At the LAK level, a sheet of BiSb3S6 (remark: doubtful: it includes the strain energy of another functional's geometry) shows a formation energy of -0.28 eV/atom. At the r²SCAN+rVV10 level, Ru2Al9 intermetallic (P2_1/c) (remark: doubtful: it includes the strain energy of another functional's geometry) shows a formation energy of -0.36 eV/atom. At the PBE level, Hf2Si2SO7 (Cm) shows a formation energy of -2.79 eV/atom. At the LDA level, InAlO3 (R-3c) (remark: doubtful: it includes the strain energy of another functional's geometry) shows a formation energy of -2.52 eV/atom. According to PBEsol, CdPbBi2 (P-4m2) has a formation energy of 0.06 eV/atom. At the PBEsol level, Ta3CP2 (Amm2) shows a formation energy of -0.26 eV/atom. At the r²SCAN level, HfZr3Se8 (P-43m) shows a formation energy of -1.28 eV/atom. At the PBE level, rutile TiO2 (P42/mnm) shows a formation energy of -3.04 eV/atom. Measurements on it find a formation enthalpy of -943.9 kJ/mol (298 K, CODATA review of thermochemical data). According to PET-OMat-S (machine-learned potential), Ir2Pt2GeSi (P3m1) has a formation energy of -0.32 eV/atom. At the r²SCAN level, Mg7ZnO8 (magnesium zinc oxide) (Cmmm) shows a formation energy of -2.79 eV/atom. According to PBEsol, Cs2Cu2Br5I (Fmm2) (remark: doubtful: it includes the strain energy of another functional's geometry) has a formation energy of -1.03 eV/atom. At the r²SCAN+D3(BJ) level, TlGaSeTe (R3m) shows a formation energy of -0.33 eV/atom. At the LDA level, CaTiO2Se (Pmm2) shows a formation energy of -2.56 eV/atom. According to revTPSS, WAs2 (tungsten arsenide) (P6_222) has a formation energy of 0.29 eV/atom. At the LAK level, CaMg4Zr intermetallic (P-6m2) (remark: doubtful: it includes the strain energy of another functional's geometry) shows a formation energy of 0.05 eV/atom. At the PBE level, D022 Pd3In (started as I4/mmm (form 2)) (remark: doubtful: it includes the strain energy of another functional's geometry) shows a formation energy of -0.41 eV/atom. At the revPBE level, SnGe4S5 (R3m) shows a formation energy of -0.26 eV/atom. At the SevenNet-0 (machine-learned potential) level, PdPtBiI (palladium platinum bismuth iodide) (P3m1) shows a formation energy of -0.13 eV/atom. At the RPBE level, LaBiFe2O6 (R32) (remark: doubtful: it includes the strain energy of another functional's geometry) shows a formation energy of -1.73 eV/atom. At the PET-MAD-S 1.6 (machine-learned potential) level, BiNbSe4 (bismuth niobium selenide) (P-6m2) (remark: doubtful: it includes the strain energy of another functional's geometry) shows a formation energy of -0.40 eV/atom. According to PBE, Pt3PdSi4 (platinum palladium silicide) (Pm) (remark: doubtful: it includes the strain energy of another functional's geometry) has a formation energy of -0.62 eV/atom. According to PBE+D3(BJ), AuCu intermetallic (Pm-3m) (remark: doubtful: it includes the strain energy of another functional's geometry) has a formation energy of -0.03 eV/atom. As measured, AuCu (P4/mmm) has a formation enthalpy of -18 kJ/mol. At the LDA level, CdMn2SnO6 (cadmium manganese tin oxide) (P-3m1) (remark: doubtful: it includes the strain energy of another functional's geometry) shows a formation energy of -1.64 eV/atom. According to SevenNet-l3i5 (machine-learned potential), AuZn intermetallic (P6_3/mmc) has a formation energy of -0.19 eV/atom. In the lab, AuZn (Pm-3m) shows a formation enthalpy of -46.1 kJ/mol (298 K).